DFT results

Ac₃CoO₆ in #36 by r2SCAN+U -> ΔEf -3.10 eV/atom
B₂Co₂Na in #139 by r2SCAN meta-GGA -> volume per atom 12.7 Å3/atom
Fe2TiO5 in P-1 by HSE06 hybrid DFT -> calculated direct gap Eg^dir 3.26 eV; vs experimental value: Fe2TiO5 (alloy, Cmcm): smallest direct gap = 2.16 eV (diffuse reflectance)
Pb4P3 in R-3m by r2SCAN+rVV10 -> volume per atom 26.1 Å3/atom
perovskite CaMoO₃ by r2SCAN+U+rVV10 -> calculated band gap 1.25 eV
LaLiSe₂ in #166 by r2SCAN meta-GGA -> calculated band gap 2.18 eV
AsCuZr₂ in #11 by r2SCAN meta-GGA -> ΔEf -0.81 eV/atom
AsLaTe in #62 by r2SCAN meta-GGA -> ΔEf -1.50 eV/atom